crystal, space group, case, method, remark, result, observed
Ge3S2Se4, -, 2D sheet, HSE06, doubtful, E_vac − E_VBM 5.9 eV, -
Hg4ZnSe5, R3m, -, Stillinger-Weber (force field), -, C44 16.51 GPa; Poisson's ratio ν_H in the Hill approximation 0.338; aggregate compressional wave velocity V_P 3.228 km/s; polycrystalline transverse sound velocity 1.597 km/s; elastic-constant Debye temperature T_D 178.1 K, -
Ti8C5, R-3m, -1.2% biaxial strain in the (0001) plane, GFN1-xTB (tight binding), -, cell volume per atom 12 Å3/atom, -
NbRuBa2O6, "P4/mmm, no. 123", under uniaxial strain of +3% in the [110] direction, PBEsol, -, electronic DOS in a window of about ±0.2 eV centered on the Fermi energy 0.338 states/eV per atom; DOS spin polarization near E_F -15.96 %; largest local spin magnetic moment μ_spin 0.729 Bohr magnetons; energy difference ΔE with respect to the unstrained lattice 8.556 meV atom⁻¹; uniaxial normal stress (compression negative) 7.070 GPa, -
ordered In0.5Al0.5N, "P3m1, no. 156", "+2% biaxial strain in (11-20), no Poisson relaxation", PBEsol, -, theoretical E_gap 0.7 eV, "In0.5Al0.5N (alloy, wurtzite, P63mc): optical gap 2.56 eV (film, sputtered on sapphire, degenerate n-type 10^20-10^21 cm-3, Burstein-Moss shifted)"
CuO, P42/mmc, +4.5% shear strain between [110] and [001], MACE-MPA-0 (machine-learned potential), -, energy difference ΔE with respect to the unstrained lattice 1.087 meV atom⁻¹; shear stress 0.680 GPa, -
stannite Cu2HgGeS4, I-42m, -1% biaxial strain in the (001) plane, SevenNet-0 (machine-learned potential), -, cell volume per atom 20 Å3/atom, unstrained Cu2HgGeS4 (I-42m): volume 19.84 Å³/atom (diffraction)
ordered Hf0.5Zr0.5O2, "P-4m2, no. 115", -, LDA, -, theoretical E_gap 4.2 eV, -
PtHfS4, "P3m1, no. 156", -, GW (G0W0@PBE), -, theoretical E_gap 1.7 eV, -
Al2MgSiO6, "P-3m1, no. 164", +1.5% equibiaxial strain in (0001), PBE+D3(BJ), -, reciprocal of the direction-averaged inverse hole effective mass 1.304 m0; energy difference ΔE with respect to the unstrained lattice 5.858 meV atom⁻¹; avg. in-plane stress (+ = tension) 6.038 GPa, -
CuSe, "P4/nmm, no. 129", under uniaxial strain of -0.75% in the [100] direction, PBE+D3(BJ), -, electronic DOS in a window of about ±0.2 eV centered on the Fermi energy 0.677 states/eV per atom; average band velocity magnitude at E_F 4.762 10⁵ m/s; energy difference ΔE with respect to the unstrained lattice 0.257 meV atom⁻¹; uniaxial normal stress (compression negative) -0.472 GPa, -
Pb5SSe4, I4/mmm, -, PBEsol, -, bulk modulus 55 GPa, -
Sn2FeMn5, "Amm2, no. 38", under uniaxial strain of +2% in the [010] direction, PET-OMat-S (machine-learned potential), -, cell volume per atom 13 Å3/atom, -
LaMg4NaP4, "P2/m, no. 10", -, PET-OMat-S+D3(BJ) (machine-learned potential), -, ΔH_f -0.9 eV atom⁻¹, -
Cr3Nb2Hf3N8, "Pm, no. 6", +3% equibiaxial strain in (100), PBEsol, -, net magnetic moment μ 0.4 Bohr magnetons per atom, -
HfPbO3, "I4/m, no. 87", -, r2SCAN+rVV10, -, cell volume per atom 17 Å3/atom, HfPbO3 (Pbam): volume 14.12 Å³/atom (diffraction)
Zn2TlNaF6, "Pmm2, no. 25", at 5 GPa, PBE, -, CBM effective mass 0.59 m0, -
cristobalite-like BPO4, -, under uniaxial strain of -1% in the [110] direction, r2SCAN, without LO-TO splitting, highest Γ-point phonon frequency 1126 cm⁻¹, -
InAlNSb, P3m1, -, PET-OMat-S (machine-learned potential), -, wavenumber of the lowest-lying optical phonon at the Brillouin zone centre (negative if imaginary) 58.66 cm⁻¹, -
AlBN2, "P3m1, no. 156", at 4 GPa, GW (G0W0@PBE), -, theoretical minimum direct energy gap 6.623 eV, -
Co3GeSnS2, "R-3m, no. 166", -0.5% equibiaxial strain in (0001), PET-OMat-S (machine-learned potential), -, energy difference ΔE with respect to the unstrained lattice 0.432 meV atom⁻¹; avg. in-plane stress (+ = tension) -0.941 GPa, -
TaNbV3Mn, R3m, +2% biaxial strain in the (0001) plane, WC, -, electronic DOS in a window of about ±0.2 eV centered on the Fermi energy 0.539 states/eV per atom, -
CdCu2, "P63/mmc, no. 194", under uniaxial strain of -1% in the [11-20] direction, PET-OMat-S (machine-learned potential), -, cell volume per atom 15 Å3/atom, -
Al2InScN4, "P3m1, no. 156", "-2.25% biaxial strain in (11-20), no Poisson relaxation", rSCAN, -, theoretical E_gap 2.3 eV, -